Computed values

## C1 Nb2 (#164)
MACE-MPA-0 (machine-learned potential) results
average volume per atom: 14 Å3/atom

## Na2 O3 Pd1 (#12)
r2SCAN+D3(BJ)-ATM results
average volume per atom: 11 Å3/atom

## SrCrO4 (I41/amd)
PET-MAD-S 1.6 (machine-learned potential) results
average volume per atom: 15 Å3/atom
lab value: SrCrO4 (P21/c): volume 14.26 Å³/atom (diffraction)

## Cd2 In1 Pt9 (#164)
MS-PBEl results
average volume per atom: 16 Å3/atom

## Y2NiZnSi2 (Pmm2)
HSEsol results
average volume per atom: 19 Å3/atom

## C1 Ga1 W2 (#194), P = 4.5 GPa
DFT (PBEsol) results
average volume per atom: 13 Å3/atom

## Al1 Ca1 Y1 Zn1 (#99)
DFT-LDA results
average volume per atom: 22 Å3/atom

## Cs1 F6 Rb2 Rh1 (#225)
optB88-vdW results
average volume per atom: 21 Å3/atom